We ran PBE on CSiO4 (P21) and found that its direction-averaged hole mass m_h (harmonic mean) is 2.671 m_0.
When InGa2BSb4 (Pmm2) is calculated with PET-OMat-S (machine-learned potential), the bulk modulus K is 50 GPa.
We ran PET-OMat-S (machine-learned potential) on ordered In0.25Ga0.75P (R3m, no. 160) and found that its average volume per atom is 22.2 Å³/atom.
When GeSi5N8 (Pm) (+3% uniaxial strain along [010]) is calculated with PBE0@PBE, the calculated band gap is 5.63 eV.
We ran LDA on CdSiN2 (R3m) (+1% biaxial strain in the (0001) plane, other dimensions held) and found that its strain energy is 1.694 meV atom⁻¹ and its avg. in-plane stress (+ = tension) is 3.304 GPa.
When TiSi3C4 (P3m1, no. 156) is calculated with PET-OMat-S (machine-learned potential), the bulk modulus K is 189 GPa.
We ran PBEsol on HfN (F-43m, no. 216) (remark: without LO-TO splitting) and found that its top zone-centre optical mode is 513 cm-1.
When Y2O2Te (I4/mmm, no. 139) is calculated with GW (G0W0@PBEsol), the calculated E_g^dir is 3.254 eV.
We ran PBEsol on Cr6PSb5 (R32, no. 155) and found that its enthalpy of formation is 0.07 eV atom⁻¹.
When SnNbS2Se2 (P3m1, no. 156) is calculated with optB88-vdW, the D(E) averaged from about 0.2 eV below to about 0.2 eV above E_F is 0.597 states/eV per atom.
We ran PBEsol on CeHf3Si4 (Pm, no. 6) (ε_[100] = +0.5%, uniaxial) (remark: doubtful) and found that its D(E) averaged from about 0.2 eV below to about 0.2 eV above E_F is 0.664 states/eV per atom.
We ran HSEsol on Al2NP (P3m1, no. 156) (P = 10 GPa) and found that its calculated band gap is 0.22 eV.
We ran PBE+U on Rb2Cr6O13 (C2/m) and found that its cell parameter a is 15.66 angstrom, its b lattice parameter is 3.922 angstrom, its cell length c is 8.946 angstrom and its conventional unit-cell parameter β is 100.3 degrees.
When MgNd4Co (F-43m, no. 216) is calculated with PBE, the enthalpy of formation is -0.10 eV atom⁻¹.
We ran vdW-DF-C09 on MoSSe (P-6m2) (+1% biaxial strain in the (0001) plane) and found that its direction-averaged hole mass m_h (harmonic mean) is 0.775 m_0, its strain energy is 2.824 meV atom⁻¹ and its avg. in-plane stress (+ = tension) is 2.359 GPa.
When Pb3Si4Ge7 (Cm, no. 8) is calculated with PBEsol, the mass density is 5.863 g/cm^3, the mean nearest-neighbor separation is 2.468 angstrom, the cell parameter a is 18.09 angstrom, the b lattice parameter is 4.110 angstrom, the cell length c is 10.21 angstrom and the conventional unit-cell parameter β is 112.1 degrees.
When FeCo2Si6 (P-3m1) (+2% uniaxial strain along [0001]) is calculated with PBEsol, the mean strain normal to the load axis is -0.648 %.
We ran r2SCAN on a sheet of ZrSeTe (remark: doubtful) and found that its ionization energy is 6.04 eV.
We ran LDA on VCoSi (Pnma, no. 62) (ε_biax = +3% in the (001) plane) and found that its calculated band gap is 0.00 eV.
When ordered Mg0.5Zn0.5O (P3m1, no. 156) (ε_biax = -1.2% in the (0001) plane) is calculated with PBEsol, the (0001) out-of-plane strain is 0.895 %.
We ran PBE0@PBE on MgCdZnO3 (Imm2) (-1.5% uniaxial strain along [100]) and found that its calculated band gap is 2.93 eV.
We ran r2SCAN on HfNb2N3 (P4/mmm) (at 4.5 GPa) and found that its dilatation ΔV/V is -1.420 %.
We ran GLLB-SC on MgGeO2 (C2/m, no. 12) (P = 20 GPa) and found that its direction-averaged hole mass m_h (harmonic mean) is 0.719 m_0.
We ran PBE on MoP (P63/mmc, no. 194) (from an initial WZ structure) and found that its average volume per atom is 17.7 Å³/atom. In the lab, MoP (P-6m2) shows a volume of 14.35 Å³/atom (diffraction).